DFT results

Crystal; Space group; Case; Functional; Remark; Result; lab value
In1 Sb1 Te3; -; free-standing 2D crystal; HSE06; doubtful; E_vac − E_CBM 4.35 eV; -
Hf1 N3 Nb1 Ti1; Imm2; -; vdW-DF-C09; -; density of states within about 0.2 eV of the Fermi energy 0.365 states/eV per atom; -
Na2 Ni1 O2; P2_1/m; -; LDA (VWN)+U; doubtful: it includes the strain energy of another functional's geometry; energy difference ΔE with respect to the P-3m1 phase -179.1 meV/atom; -
1T-hafnium disulfide; P-3m1; +1.12% shear deformation between [1-100] and [0001]; LDA; -; "direction-averaged hole mass mh (harmonic mean) 0.640 m_0; strain energy 0.149 meV/atom; stress in shear 0.203 GPa"; -
Al2 In1 N4 Y1; Pmm2; -; PET-MAD-S 1.6+D3(BJ) (machine-learned potential); -; ΔHf -1.10 eV atom⁻¹; -
Ge1 N8 Si2 Sn3; Pm; (001) biaxial strain, ε = -1.2%; PBEsol; -; calculated Eg (direct) 1.156 eV; -
B2 cesium iodide; -; at a pressure of 4.5 GPa; GW (G0W0 from LDA); -; calculated energy gap 5.59 eV; CsI (Pm-3m) at ambient pressure: band gap 6.2 eV
TlNaTiF6; F-43m; -; PBE; -; "VRH shear modulus G 13.45 GPa; Young's modulus (Voigt–Reuss–Hill average) 35.28 GPa; elastic tensor component C11 52.86 GPa; elastic tensor component C12 20.31 GPa; elastic tensor component C44 11.84 GPa"; -
AgCrSeTe; R3m; +3% biaxial strain in the (0001) plane; MACE-MPA-0 (machine-learned potential); -; volume per atom 29.6 A^3/atom; -
Cd4 Pb1 Se5; Imm2; (010) biaxial strain, ε = -0.75%; HSE06@PBE; -; calculated energy gap 1.75 eV; -
Co2 Rh1 Ru1; P4/mmm; -; PBEsol; doubtful; net magnetization 0.61 Bohr magnetons per atom; -
PtS2 (platinum disulfide); Pnnm; -; PBEsol; -; volume per atom 17.6 A^3/atom; PtS2 (P-3m1): volume 18.26 Å³/atom (diffraction)
TaSi2 (tantalum disilicide); Cmcm; -; LDA; -; density of states within about 0.2 eV of the Fermi energy 0.428 states/eV per atom; -
ordered WGe0.5Si1.5; Amm2; (001) biaxial strain, ε = -1.5%; LDA; -; density of states within about 0.2 eV of the Fermi energy 0.133 states/eV per atom; -
Al1 As2 Ga2 Sb1; Imm2; -2.25% strain applied along the [100] axis; r2SCAN; -; "first-shell Ga bond distance (max.) 2.592 Å; average transverse strain 0.511 %"; -
Mg6 S7 Zn1; R-3m; -; PBEsol; -; volume per atom 17.1 A^3/atom; -
CsReN2F2; C2/c; +1% uniaxial strain along [100]; PET-OMat-S+D3(BJ) (machine-learned potential); -; "strain energy 0.164 meV/atom; tension-positive uniaxial stress 0.291 GPa"; -
Li3As (lithium arsenide); P6_3/mmc; -; PBEsol; -; K0 36 GPa; -
Mo2 S7 Se1 W2; Pm; -2% strain applied along the [010] axis; HSE06@PBE; -; calculated energy gap 1.29 eV; -
B2 cobalt aluminide; Pm-3m; +3% strain applied along the [111] axis; SevenNet-0 (machine-learned potential); without LO-TO splitting; top zone-centre optical mode 252 cm^-1; -
ordered HgS0.5Se0.5; P6_3mc; -; PBE; -; calculated energy gap 0.00 eV; -
Fe2 K3 O4; Fdd2; -; PBE+U; -; net magnetization 0.00 Bohr magnetons per atom; -
HfZrTiN3; P3m1; -; PBE; -; density of states within about 0.2 eV of the Fermi energy 0.336 states/eV per atom; -
ordered Ta0.5Nb0.5N; Imm2; (001) biaxial strain, ε = +3%; PBEsol; -; "cell length a 2.972 Å; b lattice parameter 2.973 Å; lattice constant c 10.08 Å; density 11.26 g/cm3; mean nearest-neighbour distance 2.249 Å; shortest center-to-vertex distance in the Nb coordination polyhedron 2.262 Å"; -